DFT-r2SCAN run on Ta2NbPN (Cmcm) finished: shear modulus G = 120 GPa, Young's modulus = 313 GPa
r2SCAN+rVV10 run on Pb2S3 (#62) finished: volumetric mass density = 6.96 g cm⁻³, formation energy with respect to competing phases = 189 meV per atom, atomisation energy per atom = 3.44 eV atom⁻¹
DFT-r2SCAN run on RhNi2LiO6 (#12), element: Li finished: average binding energy of the Li atoms = 4.31 eV atom⁻¹, average voltage for complete lithium deintercalation = 4.31 V, Li-induced volumetric strain with respect to the empty framework = 7.2 %, decomposition energy after full lithium extraction (negative if stable) = 114 meV per atom, average voltage for full Li extraction = 4.31 V
r2SCAN+rVV10 run on Y3RhTe4 (R3m) finished: mean atomic volume = 30.8 Å^3/atom
PBE+U run on VFeO4 (#113) finished: volumetric mass density = 4.58 g cm⁻³ [experimental value: VFeO4 (phase not stated): density = 3.65 g/cm³ (crystalline phase)]
r2SCAN+U run on FeNaO2 (#5) finished: ΔH_f = -1.76 eV atom⁻¹ [experimental value: FeNaO2 (orthorhombic, Pna21): formation enthalpy = -698.3 kJ/mol (298 K)]
optB86b-vdW run on SbNH3Cl5 (#8) finished: volumetric mass density = 2.26 g cm⁻³, formation energy with respect to competing phases = 226 meV per atom
r2SCAN+rVV10 run on UNTe (#129) finished: ΔH_f = -1.46 eV atom⁻¹
DFT-HSE06 run on Hg2Li3CsS4 (#156) finished: theoretical E_g (direct) = 1.76 eV
DFT-r2SCAN run on Al2AgLiS4 (#82) finished: total magnetic moment per atom = 0.00 Bohr magnetons per atom
r2SCAN+U run on NiLuO3 (#2) finished: mean atomic volume = 11.7 Å^3/atom [experimental value: NiLuO3 (P21/c): volume = 10.31 Å³/atom (diffraction)]
DFT-r2SCAN run on BeLiRbF4 (#173) finished: total magnetic moment per atom = 0.00 Bohr magnetons per atom
r2SCAN+rVV10 run on ZrEuSiO5 (#15) finished: mean atomic volume = 13.2 Å^3/atom
DFT-PBE run on PdIrCo6 (#225) finished: total magnetic moment per atom = 1.44 Bohr magnetons per atom
DFT-r2SCAN run on TaLiN2 (#166) finished: ΔH_f = -1.23 eV atom⁻¹
DFT-r2SCAN run on wolframite-type ScTaO4 (P2/c) finished: ΔH_f = -3.49 eV atom⁻¹